Simulation summary

With MACE-MPA-0 (machine-learned potential), we obtain for Ge₅Si₄C [Imm2] a cell volume per atom of 20 Å³ per atom. With GGA-PBEsol, we obtain for KAt [Fm-3m] a cell volume per atom of 46 Å³ per atom. With MACE-MPA-0+D3(BJ) (machine-learned potential), we obtain for C₄Cl₃CoO₄Si [R3] (at 1.5 GPa) a cell volume per atom of 17 Å³ per atom. Calculations on VZr₂S₄Se₂ [P3m1] with rev-vdW-DF2 yield a cell volume per atom of 22 Å³ per atom. With rev-vdW-DF2, we obtain for Ta₄SeS₁₁ [Pm] (-2% biaxial strain parallel to (010)) a cell volume per atom of 18 Å³ per atom. When unstrained IrSi (Pnma) is measured, the volume is 13.99 Å³/atom (diffraction). With PET-OMat-S (machine-learned potential), we obtain for MnP-type IrSi (+1% biaxial strain parallel to (001)) a cell volume per atom of 15 Å³ per atom. With PET-OMat-S (machine-learned potential), we obtain for Co₃WMn [Cc] a cell volume per atom of 12 Å³ per atom. Calculations on Hf₂CSb [P6₃/mmc] with optPBE-vdW yield a cell volume per atom of 18 Å³ per atom. Calculations on WSi [P2₁3] with r²SCAN yield a cell volume per atom of 14 Å³ per atom. With r²SCAN, we obtain for CoIn8 [P-62m] (+0.75% biaxial strain in the (0001) plane) a cell volume per atom of 24 Å³ per atom. With r²SCAN, we obtain for Cr₂W₃ [P4/mmm] a cell volume per atom of 14 Å³ per atom. With GGA-PBEsol, we obtain for ZnPbSSe [R3m] a cell volume per atom of 27 Å³ per atom.